{"compound": "ordered GaAs0.6P0.4", "space_group": "Imm2", "method": "DFT-HSE06", "calculated electronic band gap [eV]": 1.8, "observed": "GaAs0.6P0.4 (alloy, F-43m): band gap 1.91 eV (300 K)"}